Q: What does r2SCAN+rVV10 give for Pd3SeS5 [P21]?
A: The volume is 19.6 Å³ per atom.

Q: What does DFT-r2SCAN give for LiScGe2O6 [C2/c]?
A: The volume is 11.8 Å³ per atom.

Task: estimate the DFT-r2SCAN result for Ni5SnSi4 [Cmc21].
Answer: volume 13.2 Å³ per atom

Q: What does r2SCAN+rVV10 give for Rb4Cu4Br8Cl3 [P4/mmm]?
A: The volume is 26.6 Å³ per atom.

Q: What does DFT-r2SCAN give for LiAc2TaO6 [I4/m]?
A: The volume is 13.2 Å³ per atom.

Q: What does DFT-r2SCAN give for BaPb4WO8 [F-43m]?
A: The volume is 20.6 Å³ per atom.

Task: estimate the r2SCAN+D4 result for ZnCN2 (zinc cyanamide) [R-3m].
Answer: volume 10.5 Å³ per atom
When ZnCN2 (I-42d) is measured, the volume is 13.16 Å³/atom (293 K, diffraction).

Q: What does DFT-PBE give for LiMnNiSn [F-43m]?
A: The volume is 14.9 Å³ per atom.